Calculated properties

crystal & symmetry & system & functional & E$_{f}$ [eV atom⁻¹] & observed \\
\hline
ThMnB4 & Pbam & - & r²SCAN & -0.6 & - \\
Ca$_{2}$SnGeTe$_{4}$ & Imma & no spin & r2SCAN+rVV10 & -1.0 & - \\
Sn$_{5}$P$_{12}$S$_{5}$ & P2$_{1}$ & - & r2SCAN+rVV10 & -0.2 & - \\
Tb$_{2}$MgCu$_{6}$Al$_{9}$ & P6/mmm & - & PBEsol & -0.4 & - \\
Cs4TlZr7Ti4Nb7O42 & P1 & - & HSE06 & -3.0 & - \\
SrCaTa$_{2}$Nb$_{2}$O$_{12}$ & P$\bar{3}$ & - & r2SCANh & -3.2 & - \\
HfN & P6$_{3}$/mmc & - & PBEsol & -1.9 & HfN (cubic, Fm-3m): formation enthalpy -88.24 kcal/mol, or -1.913 eV/atom \\
Li$_{8}$Cr$_{3}$Si$_{6}$F$_{6}$ & I4/mmm & - & r²SCAN & -1.7 & - \\
Ba$_{2}$CeTiO$_{6}$ & Fm$\bar{3}$m & - & PBEsol & -3.2 & - \\
Ta$_{2}$O$_{3}$F$_{3}$ & Pmmn & - & r²SCAN & -3.2 & - \\
half-Heusler YAuSn & - & - & r²SCAN & -1.0 & - \\
Li$_{2}$BeSiS$_{4}$ & P$\bar{4}$2c & - & r²SCAN & -1.2 & - \\
Cs$_{2}$LiTaO$_{4}$ & Pm$\bar{3}$n & - & PBE0 & -2.2 & - \\
monoclinic WO$_{2}$ & P2$_{1}$/c & - & r2SCAN+U & -1.9 & formation enthalpy -589.9 kJ/mol \\
ZrF4·3H2O & P-1 & - & r2SCAN+rVV10 & -2.2 & ZrF4(H2O)3 (phase not stated): formation enthalpy -674.6 kcal/mol (solution calorimetry) \\
Sc$_{6}$O$_{5}$N & Pmmm & - & r²SCAN & -3.0 & - \\
alpha-TbB$_{3}$O$_{6}$ & - & - & r²SCAN & -3.0 & - \\
InSbSe & Pm & - & r2SCAN+rVV10 & -0.4 & - \\
VSi$_{2}$ & Fddd & - & PBEsol & -0.6 & VSi2 (P6222): formation enthalpy -30 kcal/mol (298 K) \\
NaCuS$_{2}$ & Cmcm & - & r²SCAN & -0.6 & - \\
Ga$_{3}$AlN$_{4}$ & I$\bar{4}$2m & - & r²SCAN & -0.9 & - \\
Mg$_{2}$CdAs$_{2}$ & Ibca & - & r²SCAN & -0.6 & - \\
Co$_{2}$Ge$_{3}$Te$_{3}$ & R$\bar{3}$ & - & r2SCAN+rVV10 & -0.1 & - \\
Pd$_{2}$PtCdIn$_{2}$ & Pmc2$_{1}$ & - & PBEsol & -0.5 & - \\